{"compound": "CNNb2", "space_group": "P3m1", "method": "PET-OMAD-S (machine-learned potential)", "volume [Å³ per atom]": 11.0}
{"compound": "EuRu2Si2", "space_group": "I4/mmm", "method": "SevenNet-l3i5 (machine-learned potential)", "volume [Å³ per atom]": 17.6}
{"compound": "tetragonal silicon(IV) sulfide", "space_group": "I-42d", "method": "MACE-MPA-0 (machine-learned potential)", "volume [Å³ per atom]": 23.2, "experiment": "volume 21.34 Å³/atom (diffraction)"}
{"compound": "BaBiF2Sr", "space_group": "I4mm", "method": "PBEsol", "volume [Å³ per atom]": 25.2}
{"compound": "D03 CoFe3", "space_group": "Fm-3m", "method": "PBEsol", "volume [Å³ per atom]": 11.0}
{"compound": "TiNiSi-type CoMnSi", "method": "PBEsol", "volume [Å³ per atom]": 11.4, "experiment": "volume 12.34 Å³/atom (diffraction)"}
{"compound": "Cu2HfS3", "space_group": "P21/m", "method": "r2SCAN+D3(BJ)", "volume [Å³ per atom]": 18.5}
{"compound": "CoPd2", "space_group": "Immm", "method": "SevenNet-0 (machine-learned potential)", "volume [Å³ per atom]": 14.2}